{"formula": "CrVSb₄", "sg": "#125", "xc": "r2SCAN", "volume per atom [Å3/atom]": 21}
{"formula": "TaMg₂N₃", "sg": "#9", "xc": "PBE", "volume per atom [Å3/atom]": 11}
{"formula": "Mg6MnO8", "sg": "Fm-3m", "xc": "r2SCAN", "volume per atom [Å3/atom]": 10}
{"formula": "Co₇Hf₃B₂", "sg": "#166", "xc": "PBE", "volume per atom [Å3/atom]": 12}
{"formula": "Pd5In4", "sg": "I4/mmm", "xc": "r2SCAN", "volume per atom [Å3/atom]": 17}
{"formula": "Pd₃Mn₂TiSb₃", "sg": "#44", "xc": "r2SCAN+rVV10", "volume per atom [Å3/atom]": 20}
{"formula": "Fe₂Mn₂Ge", "sg": "#139", "xc": "r2SCAN", "volume per atom [Å3/atom]": 13}
{"formula": "vacancy-ordered double perovskite rubidium hexaiodoplatinate", "xc": "r2SCAN+rVV10", "volume per atom [Å3/atom]": 39, "experiment": "volume = 39.20 Å³/atom (diffraction)"}
{"formula": "CrOsO4", "sg": "Pnc2", "xc": "r2SCAN+U", "volume per atom [Å3/atom]": 10}
{"formula": "Pt₂Xe₃F₁₄", "sg": "#1", "xc": "r2SCAN+D4", "volume per atom [Å3/atom]": 18}
{"formula": "Pd₆NiCe", "sg": "#225", "xc": "r2SCAN", "volume per atom [Å3/atom]": 16}
{"formula": "Be₆CuMn₂", "sg": "#164", "xc": "PBEsol", "volume per atom [Å3/atom]": 9}
{"formula": "BeF2", "sg": "P3121", "xc": "PBE", "volume per atom [Å3/atom]": 15, "experiment": "BeF2 (P6222): volume = 12.43 Å³/atom (diffraction)"}
{"formula": "FeCoCs₃O₅", "sg": "#160", "xc": "r2SCAN+rVV10", "volume per atom [Å3/atom]": 20}
{"formula": "alpha-AlLiSiO₄", "sg": "#146", "xc": "r2SCAN", "volume per atom [Å3/atom]": 11, "experiment": "volume = 11.38 Å³/atom (diffraction)"}
{"formula": "IrIn₂O₆", "sg": "#136", "xc": "r2SCAN", "volume per atom [Å3/atom]": 12}
{"formula": "Ba₂BO₆N", "sg": "#25", "xc": "r2SCAN", "volume per atom [Å3/atom]": 13}
{"formula": "wolframite-type iron tungstate", "xc": "r2SCAN", "volume per atom [Å3/atom]": 11, "experiment": "volume = 11.13 Å³/atom (diffraction)"}
{"formula": "CuCr2O7", "sg": "C2", "xc": "r2SCAN+U", "volume per atom [Å3/atom]": 13}
{"formula": "Bi₂CsF₇", "sg": "#166", "xc": "r2SCAN", "volume per atom [Å3/atom]": 18}
{"formula": "MnSI", "sg": "Pmmn", "xc": "r2SCAN+rVV10", "volume per atom [Å3/atom]": 26}
{"formula": "K3RhO4", "sg": "I-42m", "xc": "r2SCAN", "volume per atom [Å3/atom]": 18}
{"formula": "BiB3S4Cl", "sg": "P-1", "xc": "r2SCAN+rVV10", "volume per atom [Å3/atom]": 18}
{"formula": "Sr6NiZnSn", "sg": "Immm", "xc": "r2SCAN", "volume per atom [Å3/atom]": 36}